First-principles data

When PbGeSTe (space group Pmmn) (on the lattice of PbSnSTe) is calculated with DFT-PBE, the effective mass of electrons is 0.29 m₀.
We ran r²SCAN+D3(BJ) on NbPtTe4 (space group P2/m) (at 3 GPa) and found that its V/N is 25.3 A^3/atom.
When CCr2 (space group P-3m1) is calculated with MACE-MPA-0 (machine-learned potential) (remark: without LO-TO splitting), the highest-frequency Γ mode without LO–TO splitting is 645 cm^-1.
When rock-salt PbTe (space group Fm-3m) (at 2 GPa) is calculated with PET-OMAD-S (machine-learned potential), the V/N is 32.1 A^3/atom. Measurements on PbTe (Fm-3m) at ambient pressure find a volume of 33.60 Å³/atom (diffraction).
We ran r²SCAN+D3(BJ)-ATM on Al2NP (space group R3m) (+1.6% uniaxial strain along [1-100], other dimensions held) and found that its E_strain is 2.523 meV atom⁻¹ and its uniaxial stress σ (positive in tension) is 3.358 GPa.
We ran GFN1-xTB (tight binding) on Al2PAs (space group P-4m2) (remark: without LO-TO splitting) and found that its highest-frequency Γ mode without LO–TO splitting is 389 cm^-1.
When Ba4MnO5 (space group I4/m) is calculated with PBE+U, the V/N is 19.5 A^3/atom.
When YCd4AsO4 (space group P4/mmm) is calculated with SevenNet-l3i5 (machine-learned potential), the VRH shear modulus G is 28.71 GPa, the isotropic Young's modulus in the Voigt–Reuss–Hill (VRH) scheme is 77.05 GPa, the C11 is 143.3 GPa, the C12 is 72.27 GPa, the C13 is 48.71 GPa and the C33 is 115.6 GPa.
We ran DFT (r2SCAN) on HfTiO4 (space group Pmc21) (-0.75% biaxial strain in the (100) plane) and found that its distance from hafnium to the furthest atom in its first coordination sphere is 2.121 Å and its out-of-plane strain normal to (100) is 0.246 %.
We ran AM05 on Ge7C (space group Cm) and found that its density of states N(E) averaged over approximately E_F ± 0.2 eV is 0.075 states/eV per atom.
We ran optB88-vdW on CdO (space group Fm-3m) and found that its V/N is 13.5 A^3/atom. Experiment gives it a volume of 12.94 Å³/atom (diffraction).
We ran DFT-PBE on Ni2HgSn (space group P-6m2) and found that its density of states N(E) averaged over approximately E_F ± 0.4 eV is 0.593 states/eV per atom.
We ran DFT (LDA) on HfGeO4 (space group Cmmm) (+2% biaxial strain in the (001) plane) and found that its static dielectric constant is 21.0.
When Hf2ZrS6 (space group C2/m) (+0.5% biaxial strain in the (001) plane) is calculated with PBE+D3(BJ), the V/N is 21.8 A^3/atom.
We ran DFT-PBEsol on La2MgO4 (space group I4/mmm) and found that its V/N is 14.4 A^3/atom.
We ran DFT-PBEsol on LaAs2 (space group Cmce) and found that its theoretical density is 6.626 g/cc, its mean nearest-neighbour distance is 2.743 Å, its lattice parameter a is 5.826 Å, its unit-cell parameter b is 5.678 Å, its unit-cell parameter c is 17.50 Å and its average distance from the As site to its first coordination shell is 3.210 Å. Measurements on LaAs2 (high-temperature LaAs2 type (above 750 C), C2/c) find a density of 6.389 g/cm³ (B2/b setting, gamma = 135.16 deg, X-ray diffraction).
When Nb2Ti3W3N8 (space group P3m1) (+1% biaxial strain in the (0001) plane) is calculated with DFT (r2SCAN), the lattice parameter a is 2.922 Å, the unit-cell parameter c is 22.41 Å, the theoretical density is 9.953 g/cc, the mean nearest-neighbour distance is 2.169 Å, the smallest first-neighbour distance of tungsten is 2.143 Å and the distance from tungsten to the furthest atom in its first coordination sphere is 2.194 Å.
When WCr2B3 (space group Amm2) is calculated with DFT (r2SCAN) (remark: doubtful: it includes the strain energy of another functional's geometry), the formation enthalpy is -0.37 eV atom⁻¹.
We ran DFT (LDA) on RbGaCuN2 (space group P-4m2) and found that its theoretical density is 4.948 g/cc, its mean nearest-neighbour distance is 2.182 Å, its lattice parameter a is 3.662 Å, its unit-cell parameter c is 6.175 Å and its mean bond length between the Ga site and its 4 nearest neighbours is 1.992 Å.
We ran HSE06@PBE on GaAl2BP4 (space group Pm) (+2% biaxial strain in the (001) plane, other dimensions held) and found that its calculated E_g^dir is 1.682 eV.
We ran DFT-PBEsol on TiPt4Al (space group F-43m) and found that its density of states N(E) averaged over approximately E_F ± 0.2 eV is 0.729 states/eV per atom.
When MgSe (space group P63mc) is calculated with SevenNet-0 (machine-learned potential), the formation enthalpy is -1.25 eV atom⁻¹. When MgSe (NaCl type (B1), Fm-3m) is measured, the formation enthalpy is -272 kJ/mol, or -1.41 eV/atom (298 K).
We ran DFT-PBEsol on Ru5CuAl6 (space group Cmmm) (-3.6% uniaxial strain along [001], other dimensions held) and found that its mean nearest-neighbour distance is 2.525 Å, its smallest first-neighbour distance of aluminum is 2.514 Å and its distance from aluminum to the furthest atom in its first coordination sphere is 3.087 Å.
When 3C-SiC (space group F-43m) (+3% biaxial strain in the (001) plane) is calculated with DFT-PBEsol, the V/N is 10.7 A^3/atom. As measured, unstrained SiC (F-43m) has a volume of 10.35 Å³/atom (diffraction).
When PbZn5S6 (space group P3m1) is calculated with DFT-PBE, the V/N is 22.3 A^3/atom.
When Cu2TeSe (space group P-6m2) (-1% biaxial strain in the (0001) plane) is calculated with DFT-PBE, the out-of-plane strain normal to (0001) is 1.406 %.
When SnSi2O6 (space group C222) is calculated with DFT (r2SCAN), the V/N is 16.1 A^3/atom.
When CdSn3O4 (space group P3m1) is calculated with DFT-PBEsol, the theoretical density is 6.086 g/cc, the mean nearest-neighbour distance is 2.205 Å, the lattice parameter a is 3.769 Å, the unit-cell parameter c is 11.81 Å and the mean bond length between the Sn site and its 4 nearest neighbours is 2.252 Å.
When CoAl (space group R-3m) (+1% biaxial strain in the (0001) plane) is calculated with DFT-PBE, the calculated energy band gap is 0.00 eV. When unstrained CoAl (Pm-3m) is measured, the band gap is 0 eV (metallic, no gap).
We ran GFN1-xTB (tight binding) on Ag5Cl4Br (space group C2/m) (-1.5% biaxial strain in the (001) plane) and found that its calculated energy band gap is 1.68 eV.
When hexagonal diamond Si (space group P63/mmc) is calculated with DFT-PBE, the theoretical density is 2.283 g/cc, the mean nearest-neighbour distance is 2.363 Å, the lattice parameter a is 3.850 Å, the unit-cell parameter c is 6.363 Å and the mean bond length between the Si site and its 4 nearest neighbours is 2.367 Å. As measured, it has a = 3.8, c = 6.28 Å (δ, hP4, metastable, decompressed from β-Si). As measured, Si (Fd-3m) has a density of 2.34 g/cm³ (approximate).
When TiCoZn2 (space group P4/mmm) is calculated with DFT-PBE, the density of states N(E) averaged over approximately E_F ± 0.2 eV is 0.901 states/eV per atom and the mean magnitude of the group velocity on the Fermi surface is 2.982 10⁵ m/s.